DFT results

We ran DFT-PBEsol on ZnCd2WN4 (Pc, #7) (+1.5% biaxial strain in the (001) plane) and found that its mean atomic volume is 14.2 A^3/atom. We ran revPBE on beta-Ga2O3 (C2/m, #12) and found that its mean atomic volume is 11.5 A^3/atom. Experimentally, Ga2O3 (C2/m) has a volume of 10.44 Å³/atom (273 K, diffraction). We ran DFT-PBE on CdZnO2 (P3m1, #156) (+1% biaxial strain in the (0001) plane) and found that its mean atomic volume is 14.8 A^3/atom. We ran r²SCAN+D3(BJ) on InBAl2P4 (P3m1) and found that its mean atomic volume is 19.3 A^3/atom. We ran DFT-PBEsol on CaSnO3 (R-3, #148) (at 9 GPa) and found that its mean atomic volume is 12.6 A^3/atom. Experiment gives CaSnO3 (R-3) at ambient pressure a volume of 13.29 Å³/atom (diffraction). We ran MACE-MPA-0 (machine-learned potential) on cubic perovskite BiAlO3 and found that its mean atomic volume is 11.0 A^3/atom. When Zn4ZrSb2As2 (P4/mmm, #123) (-3% biaxial strain in the (001) plane) is calculated with PET-OMAD-S (machine-learned potential), the mean atomic volume is 21.0 A^3/atom. We ran DFT (LDA) on C (R-3m, #166) (started as R-3m (form 1)) and found that its mean atomic volume is 8.8 A^3/atom. Experiment gives C (Fd-3m) a volume of 5.67 Å³/atom (293 K, diffraction). We ran DFT-r2SCAN on hcp Cd (P6_3/mmc, #194) and found that its mean atomic volume is 21.8 A^3/atom. In the lab, Cd (P63/mmc) shows a volume of 21.59 Å³/atom (diffraction). When Sc3In2N5 (I4/mmm, #139) (-3% biaxial strain in the (001) plane) is calculated with DFT-PBE, the mean atomic volume is 11.7 A^3/atom. When Na3AsSe4 (I-43m, #217) is calculated with PET-OMAD-S (machine-learned potential), the mean atomic volume is 24.2 A^3/atom. When CdHgZn2Se4 (P3m1, #156) (P3m1 order with 20% unlike pairs) is calculated with PET-OMAD-S (machine-learned potential), the mean atomic volume is 25.3 A^3/atom. When KScTi2O6 (Pmm2, #25) is calculated with SevenNet-0 (machine-learned potential), the mean atomic volume is 13.0 A^3/atom. When BaNbAg2Sb4 (P4mm, #99) is calculated with DFT-PBEsol, the mean atomic volume is 25.6 A^3/atom. When cubic perovskite PbSnO3 (at 4 GPa) is calculated with DFT-PBEsol, the mean atomic volume is 13.1 A^3/atom. In experiments on PbSnO3 (Fd-3m) at ambient pressure, the volume is 15.39 Å³/atom (diffraction). We ran DFT-PBEsol on fluorite TiO2 (Fm-3m) (at 7.5 GPa) and found that its mean atomic volume is 8.9 A^3/atom. In the lab, TiO2 (P42/mnm) at ambient pressure shows a volume of 10.40 Å³/atom (diffraction).